We ran r²SCAN+rVV10, from the optical spectrum on tetragonal Ca4MgSn3 (No. 140) and found that its ω_p,intra is 1.95 eV.

When orthorhombic Fe5Co6Ge (No. 71) is calculated with r²SCAN, from the optical spectrum, the ω_p,intra is 5.19 eV.

When orthorhombic BiSc3Te2 (No. 71) is calculated with r²SCAN, from the optical spectrum, the ω_p,intra is 4.15 eV.

We ran r²SCAN, from the optical spectrum on rhombohedral Na2ZnIn3 (No. 166) and found that its ω_p,intra is 5.77 eV.

When orthorhombic NbNiAs2 (No. 62) is calculated with r²SCAN, from the optical spectrum, the ω_p,intra is 2.70 eV.

When Y3Te4 (R3m) is calculated with r²SCAN, from the optical spectrum, the ω_p,intra is 2.39 eV.

When V2SnC MAX phase (No. 194) (wavelength: 555, thickness: 200) is calculated with PBEsol, from the optical spectrum, the ω_p,intra is 4.71 eV.

We ran r²SCAN, from the optical spectrum on tetragonal Mo5Ge3 (No. 140) and found that its ω_p,intra is 3.17 eV.

We ran r²SCAN, from the optical spectrum on tetragonal TiNbN2 (No. 123) and found that its ω_p,intra is 9.16 eV. Experiment gives Ti0.5Nb0.5N (alloy, Fm-3m) a plasma energy of 8.57 eV (film, ellipsometry).

When rhombohedral Y5Bi4Se (No. 166) is calculated with r²SCAN+rVV10, from the optical spectrum, the ω_p,intra is 2.56 eV.

We ran r²SCAN, from the optical spectrum on monoclinic Sr2MgReO6 (No. 12) and found that its ω_p,intra is 1.68 eV.

We ran r²SCAN, from the optical spectrum on La3In7 (Cmmm) and found that its ω_p,intra is 3.24 eV.

When rhombohedral Bi2InS4 (No. 166) is calculated with r²SCAN+rVV10, from the optical spectrum, the ω_p,intra is 2.33 eV.

We ran r²SCAN, from the optical spectrum on orthorhombic YZr2Sn (No. 63) and found that its ω_p,intra is 1.93 eV.

We ran r²SCAN, from the optical spectrum on ScSn3 (Pm-3m) and found that its ω_p,intra is 7.30 eV.

When cubic Ba12Ga3O4 (No. 204) is calculated with r²SCAN+rVV10, from the optical spectrum, the ω_p,intra is 1.70 eV.

We ran r²SCAN, from the optical spectrum on rhombohedral Sr3Os2O9 (No. 166) and found that its ω_p,intra is 1.70 eV.

We ran r²SCAN, from the optical spectrum on monoclinic BiSc6Se5 (No. 12) and found that its ω_p,intra is 3.40 eV.

We ran r²SCAN, from the optical spectrum on orthorhombic SrIrIn4 (No. 51) and found that its ω_p,intra is 3.43 eV.

When cubic Ti3GaC4 (No. 221) is calculated with r²SCAN, from the optical spectrum, the ω_p,intra is 4.95 eV.

We ran PBEsol, from the optical spectrum on TiTa2Nb2 (C2/m) (wavelength: 633, thickness: 10) and found that its ω_p,intra is 6.00 eV.

When orthorhombic Pd5CuBi2 (No. 51) is calculated with r²SCAN, from the optical spectrum, the ω_p,intra is 3.76 eV.

When monoclinic PrPd3Sb2 (No. 12) is calculated with r²SCAN, from the optical spectrum, the ω_p,intra is 2.73 eV.

We ran r²SCAN, from the optical spectrum on HfTaN (P4/nmm) and found that its ω_p,intra is 5.13 eV.

We ran r²SCAN, from the optical spectrum on NbW4Si10 (I4/mmm) and found that its ω_p,intra is 3.07 eV.

We ran r²SCAN+rVV10, from the optical spectrum on monoclinic KIn2Sb2 (No. 12) and found that its ω_p,intra is 3.34 eV.

When trigonal dimolybdenum carbide (No. 162) is calculated with r²SCAN, from the optical spectrum, the ω_p,intra is 4.68 eV.

We ran PBEsol, from the optical spectrum on monoclinic Sc7Ga2Te2 (No. 12) (wavelength: 633, thickness: 10) and found that its ω_p,intra is 1.64 eV.

We ran r²SCAN, from the optical spectrum on tetragonal MgZr2Cu (No. 99) and found that its ω_p,intra is 3.82 eV.

When AlNb3N4 (Pm-3m) is calculated with r²SCAN, from the optical spectrum, the ω_p,intra is 8.26 eV.

We ran r²SCAN, from the optical spectrum on Ba3CuZn3 (C2/m) and found that its ω_p,intra is 2.23 eV.

We ran r²SCAN, from the optical spectrum on Fe8Ir (R-3) and found that its ω_p,intra is 4.75 eV.